YTi2Ir2 (I4/mmm, #139) / r²SCAN / Fermi-level density of states g(E_F) in the presence of SOC: 0.94 per eV per atom / cohesive energy E_c including the spin-orbit interaction: 6.14 eV atom⁻¹
BaRhSn (C2/m, #12) / r²SCAN / electric field gradient (EFG) V_zz at barium nuclei: -5.48 ×10²¹ V/m² / η_Q(Ba): 0.41 / absolute value of the nuclear quadrupole coupling constant of barium: 31.3 MHz / highest zero-field quadrupole resonance frequency of the Ba nuclei: 16.1 MHz / electric field gradient (EFG) V_zz at rhodium nuclei: 9.22 ×10²¹ V/m² / η_Q(Rh): 0.48
Ca3Au4Zn4 (Immm, #71) / r²SCAN / ⟨V_Bader⟩(Ca): 14.2 Å³ / ⟨V_Bader⟩(Au): 29.7 Å³ / ⟨V_Bader⟩(Zn): 17.8 Å³
SrHfF6 (P2_1/c, #14) / r²SCAN / C11: 61.1 GPa / C12: 52.8 GPa / C13: 29.4 GPa / C22: 64.7 GPa / C23: 32.7 GPa / C33: 123 GPa
LaYSi3 (Cmcm, #63) / r²SCAN / L*: 77 / CIELAB a*: -1 / CIELAB b*: 11 / chroma in the CIE L*a*b* colour space: 11
K6Pb2O5 (P-1, #2) / r²SCAN / shear modulus μ: 14.4 GPa / Young's modulus E: 36.4 GPa / lateral contraction ratio ν: 0.26 / density: 4.09 g/cm³ / bulk modulus: 25.1 GPa / universal anisotropy index (5G_V/G_R + K_V/K_R − 6): 0.22
Y3Ag2Al7 (R-3m, #166) / r²SCAN / bulk modulus B_0: 92 GPa
TaNiRhIr (Pmmm, #47) / r²SCAN / shear modulus μ: 149 GPa / Young's modulus E: 381 GPa / lateral contraction ratio ν: 0.28 / density: 16 g/cm³ / bulk modulus: 284 GPa / universal anisotropy index (5G_V/G_R + K_V/K_R − 6): 0.38
Ba2CuGaS4 (P2_1/m, #11) / r²SCAN / density-of-states mass of conduction electrons: 0.46 m_0 / conduction-band effective DOS at 300 K: 7.9e+18 cm⁻³ / energy separation to the next conduction band: 0.43 eV / hole effective mass: 1.4 m_0 / valence-band density-of-states effective mass: 2.0 m_0 / effective density of states at the valence band edge at 300 K: 7.2e+19 cm⁻³
Ca5ZnO6 (C2/m, #12) / r2SCAN with spin–orbit coupling / SOC-corrected r2SCAN band gap: 4.17 eV
Mg(NO3)2·6H2O (P2_1/c, #14) / r2SCAN+rVV10 / atomic volume: 9 A^3/atom
Ti6Ir5Pd (C2/m, #12) / r²SCAN / Ti–Ir nearest-neighbor distance: 2.63 Å / Ti–Pd nearest-neighbor distance: 2.71 Å
ordered TlI0.8Cl0.2 (I4, #79) / r2SCAN+rVV10 / in-plane (ab) electron effective mass: 0.39 m_0 / electron effective mass along the c axis: 0.40 m_0
CdAu2F12 (C2/c, #15) / r²SCAN / density-of-states mass of conduction electrons: 10 m_0 / conduction-band effective DOS at 300 K: 8e+20 cm⁻³ / energy separation to the next conduction band: 0.00 eV / hole effective mass: 12 m_0 / valence-band density-of-states effective mass: 16 m_0 / effective density of states at the valence band edge at 300 K: 1.6e+21 cm⁻³
CsPt(SO4)2 (P-1, #2) / r²SCAN / S–O nearest-neighbor distance: 1.44 Å / Pt–O nearest-neighbor distance: 1.96 Å / Cs–O nearest-neighbor distance: 3.15 Å
Sc6C2S (P-31m, #162) / r²SCAN / Sc–C nearest-neighbor distance: 2.29 Å / Sc–S nearest-neighbor distance: 2.52 Å
KOH·H2O (P21/c) / r²SCAN / density-of-states mass of conduction electrons: 0.49 m_0 / conduction-band effective DOS at 300 K: 8.5e+18 cm⁻³ / energy separation to the next conduction band: 2.62 eV / hole effective mass: 5.8 m_0 / valence-band density-of-states effective mass: 6.7 m_0 / effective density of states at the valence band edge at 300 K: 4.4e+20 cm⁻³
SrCaCu4Ge2 (P-6m2) / r²SCAN / ε_1 at 633 nm: -5.0 / Im(ε) at 633 nm: 13
Sr3MgRu2O9 (P2_1/c, #14) / r²SCAN / number of 4d electrons per ruthenium atom in filled states: 5.6 / barycentre of the filled part of the Ru 4d band referenced to the valence band edge E_v: -4.40 eV / number of 2p electrons per oxygen atom in filled states: 5.1 / barycentre of the filled part of the O 2p band referenced to the valence band edge E_v: -2.90 eV
Sr2CuRuO6 (C2/m, #12) / r²SCAN / Ru–O nearest-neighbor distance: 1.94 Å / Cu–O nearest-neighbor distance: 1.98 Å / Sr–O nearest-neighbor distance: 2.49 Å
double perovskite Sr2YOsO6 / r²SCAN / maximum local spin magnetic moment μ_spin within a sphere: 1.37 μB / splitting between spin-up and spin-down bands averaged over the top 1 eV of filled states: 0.010 eV / mean spin splitting ⟨ΔE_s⟩ of the empty bands (lowest 1 eV): 0.010 eV / stabilization energy of the best altermagnetic state over the best competing magnetic state: -0.5 meV per magnetic atom [expt.: ordered moment 1.91 μB (for Os, by neutron diffraction)]
Sn4AsTeSe2 (P2/m, #10) / r2SCAN+rVV10 / band center ε_4p − E_F of occupied As states: -2.79 eV / number of 5s electrons per tellurium atom in filled states: 1.7 / band center ε_5s − E_F of occupied Te states: -11.69 eV / number of 5p electrons per tellurium atom in filled states: 4.3 / band center ε_5p − E_F of occupied Te states: -3.33 eV / number of 4p electrons per selenium atom in filled states: 4.5
EuCoO3 perovskite / HSE / calculated E_g (direct): 2.85 eV
Li2AgIrCl8 (P-1, #2) / r²SCAN / magnetic moment per atom: 0.0 μB per atom
Ca2CuIrO6 (P-1, #2) / r²SCAN / asymptotic Curie temperature: -121 K / maximum spin-wave velocity: 15 km s⁻¹
Ba2Ca3Rh2 (C2/m, #12) / r²SCAN / width of the hyperbolic frequency range: 0.00 eV / mean imaginary part of the interband dielectric function from 800 to 2500 nm: 23
NpTi4S8 (R-3m, #166) / r²SCAN / atomic volume: 21 A^3/atom
Ni2PdSn4 (R-3m, #166) / r²SCAN / interband ε_2 at 0.5 eV: 52 / interband ε_2 at 0.75 eV: 28 / interband ε_2 at 1 eV: 26 / interband ε_2 at 1.25 eV: 21 / interband ε_2 at 1.5 eV: 18 / interband ε_2 at 2 eV: 21
Sn5Sb4Se (I4/mmm, #139) / r2SCAN+rVV10 / interband ε_2 at 3 eV: 9.2 / interband ε_2 at 5 eV: 2.6
Sc2Zn3Al (P6_3/mmc, #194) / r²SCAN / R(450 nm): 44 % / R(550 nm): 55 % / R(633 nm): 57 % / R(650 nm): 57 %
MgPuCl6 (C2/m, #12) / r2SCAN+rVV10 / electron effective mass along a direction 16° from [100]: 9.3 m_0 / electron effective mass m_e* at 16° from the (001) normal: 18 m_0
Sc4GaBiO (Cmcm, #63) / r²SCAN / magnetic moment per atom: 0.2 μB per atom